W4Ti (space group No. 166) | GGA-PBEsol | elastic stiffness constant C33 410.0 GPa | elastic stiffness constant C44 130.1 GPa | orientationally averaged unscreened plasma frequency 5.637 eV | free-carrier plasma energy in the ab plane 5.938 eV | unscreened plasma frequency along c 4.979 eV | bulk resistivity × MFP, directional mean 11.31 10⁻¹⁶ Ω m²
TaSi3C4 (space group No. 156) | GFN1-xTB (tight binding) | elastic stiffness constant C33 367.2 GPa | elastic stiffness constant C44 63.27 GPa | ν (Hill average) 0.284 | aggregate compressional wave velocity V_P 7.423 km s⁻¹ | aggregate shear-wave velocity V_S 4.080 km s⁻¹ | Θ_D (elastic) 593.0 K
GaAl3N4 (space group No. 115) | GGA-PBEsol | elastic stiffness constant C33 278.5 GPa | elastic stiffness constant C44 171.5 GPa | ν (Hill average) 0.256 | empirical-model Hv 17.45 GPa | aggregate compressional wave velocity V_P 9.371 km s⁻¹ | aggregate shear-wave velocity V_S 5.368 km s⁻¹
MgB2C2 (space group No. 164) | GGA-PBEsol | elastic stiffness constant C33 330.0 GPa | elastic stiffness constant C44 116.5 GPa | ν (Hill average) 0.188 | aggregate compressional wave velocity V_P 12.27 km s⁻¹ | aggregate shear-wave velocity V_S 7.602 km s⁻¹ | Θ_D (elastic) 1284 K
omega-phase Ti, external pressure of 3 GPa | GGA-PBEsol | elastic stiffness constant C33 277.3 GPa | elastic stiffness constant C44 57.76 GPa | ν (Hill average) 0.282 | aggregate compressional wave velocity V_P 6.629 km s⁻¹ | aggregate shear-wave velocity V_S 3.652 km s⁻¹ | Θ_D (elastic) 480.9 K [experimental value: Ti (P6/mmm) at ambient pressure: C33 = 228.4 GPa (300 K, measured polycrystal stiffness), C44 = 70.5 GPa (300 K, measured polycrystal stiffness); Ti (P63/mmc) at ambient pressure: Poisson's ratio = 0.34 (>99% purity), longitudinal speed of sound = 6.263 km/s, transverse speed of sound = 3125 m/s (298 K); Ti (hcp, P63/mmc) at ambient pressure: Debye temperature = 430 K]
Ti2NbAl5 (space group No. 123) | r²SCAN | elastic stiffness constant C33 228.6 GPa | elastic stiffness constant C44 106.7 GPa | ν (Hill average) 0.220 | aggregate compressional wave velocity V_P 7.533 km s⁻¹ | aggregate shear-wave velocity V_S 4.514 km s⁻¹ | Θ_D (elastic) 590.9 K
TiRuPtSi2 (space group I-4m2) | r²SCAN | elastic stiffness constant C33 354.5 GPa | elastic stiffness constant C44 43.04 GPa | orientationally averaged unscreened plasma frequency 4.402 eV | free-carrier plasma energy in the ab plane 3.838 eV | unscreened plasma frequency along c 5.354 eV | bulk resistivity × MFP, directional mean 12.70 10⁻¹⁶ Ω m²
GaBP2 (space group No. 160), (0001) in-plane biaxial strain of +1% | PBE+D3(BJ) | elastic stiffness constant C33 273.6 GPa | elastic stiffness constant C44 73.06 GPa | energy relative to the unstrained structure 2.264 meV per atom | average in-plane normal stress (+ tensile, − compressive) 2.314 GPa | ν (Hill average) 0.192
O3-NaRhO2 | LDA | elastic stiffness constant C33 175.1 GPa | elastic stiffness constant C44 64.54 GPa | ν (Hill average) 0.274 | aggregate compressional wave velocity V_P 6.205 km s⁻¹ | aggregate shear-wave velocity V_S 3.461 km s⁻¹ | Θ_D (elastic) 527.2 K
Hf2TaC3 (space group No. 164) | GGA-PBEsol | elastic stiffness constant C33 534.4 GPa | elastic stiffness constant C44 232.2 GPa | orientationally averaged unscreened plasma frequency 5.203 eV | free-carrier plasma energy in the ab plane 5.191 eV | unscreened plasma frequency along c 5.226 eV | bulk resistivity × MFP, directional mean 13.30 10⁻¹⁶ Ω m²
ScGaAl2N4 (space group No. 111), (001) in-plane biaxial strain of +2.4% | GGA-PBEsol | elastic stiffness constant C33 197.3 GPa | elastic stiffness constant C44 114.7 GPa | energy relative to the unstrained structure 7.327 meV per atom | average in-plane normal stress (+ tensile, − compressive) 4.120 GPa | ν (Hill average) 0.308 | aggregate compressional wave velocity V_P 8.233 km s⁻¹
RbO3Cl (space group No. 160) | GGA-PBEsol | elastic stiffness constant C33 12.74 GPa | elastic stiffness constant C44 10.87 GPa | ν (Hill average) 0.251 | aggregate compressional wave velocity V_P 2.912 km s⁻¹ | aggregate shear-wave velocity V_S 1.678 km s⁻¹ | Θ_D (elastic) 213.8 K